Crystal  Symmetry  System  Functional  Calculated band gap Eg [eV]  measured
Hg₂ZnTe₃ (mercury zinc telluride)  P3m1  (112̄0) slab, 4.5 Å film  HSE12s  2.28  -
TaVPt2  C2/m  -  HSEsol  0.00  -
In-Sn-Bi compound InSn₃Bi  P2₁/m  -  LDA  0.00  -
LiYF₄ (lithium yttrium fluoride)  I4₁/a  -  HSE06  10.29  band gap 10.3 eV (scheelite, single crystal)
Sr3SeTe2  Immm  (001) surface, 13.8 Å film  HSEsol  2.15  -
Ti-Co-Ni compound Ti₈Co₃Ni  C2/m  -  r²SCAN  0.00  -
Sn₄BiAs₂ (tin bismuth arsenide)  C2/m  -  PBEsol+D3(BJ)  0.00  -
Mg-Ti-Rh compound Mg₃TiRh₄  R3̄m  (101̄0) slab, 6.3 Å film  HSE06  0.00  -
Ca-Au-Bi compound CaAuBi  F4̄3m  (110) slab, 4.8 Å film  LDA  0.15  -
In-Sn compound In₈Sn₃  C2/m  (100) slab, 5.1 Å film  GAM  0.00  -
SbSe2  C2/m  sheet, 2 layers  HSE12  1.76  -
SnTe₂ (tin telluride)  R3̄m  -  LDA  0.00  -
CsScS₂ (cesium scandium sulfide)  P6₃/mmc  (112̄0) slab, 9.6 Å film  HISS  3.25  -
TaWN (tantalum tungsten nitride)  P31m  (101̄0) slab, 9.0 Å film  optB88-vdW  0.00  -
AuClTe₂ (010) surface  Cm  4.0 Å film  r²SCAN  0.00  -
ZrNiCuSi2  I-4m2  -  HSE06  0.00  -
GaTaO₄ (gallium tantalum oxide)  C2/m  (110) slab, 10.8 Å film  MS-PBEl  4.04  bulk GaTaO4 (P2/c): band gap 4.61 eV (powder, diffuse reflectance)
Sr₂CaLaTe₄ (strontium calcium lanthanum telluride)  P2/m  -  PBEsol  0.00  -
SnGe₂ (tin germanide)  I4̄m2  -  HSE06  0.00  -
ZrNb2C2  Immm  (100) surface, 9.7 Å film  BEEF-vdW  0.00  -
HfNb₂C₃ (hafnium niobium carbide)  P3̄m1  (101̄0) slab, 11.0 Å film  HSE06  0.00  -
ordered Ba₀.₅Sr₀.₅CuSi  -  thin (112̄0)-oriented layer, about 8 Å thick, with La for the outermost Ba  HSE06  0.00  -
BaIrP  Cmce  (110) surface, 9.1 Å film  HSE06  0.00  -
RhSbSe₄  C2/m  isolated sheet, 2 layers  PBEsol+DMFT  0.81  -
HfNiGe (hafnium nickel germanide)  P6₃mc  (101̄0) slab, 10.6 Å film  PBEsol  0.00  -
ordered Zr₀.₇₅Ti₀.₂₅NiGe  P4̄3m  -  LDA  0.74  -
Mg2La2Sb2O  I4/mmm  -  HSE06  0.00  -
Co-Pt-Ni compound Co₃PtNi₂  -  thin (001)-oriented layer, about 10 Å thick  HISS  0.00  -
Ta-Rh-Pd compound Ta₅Rh₄Pd  P4/mmm  (110) slab, 8.0 Å film  r2SCAN+SOC  0.00  -
GdTe2  P4/nmm  (100) surface, 8.8 Å film  HISS  0.83  -
rock-salt VN  Fm-3m  -  HSE06  0.00  band gap 0 eV (NaCl type, a metal, no gap)
Cs₂TlAs (cesium thallium arsenide)  P2₁/m  (010) slab, 5.0 Å film  HSE12s  0.80  -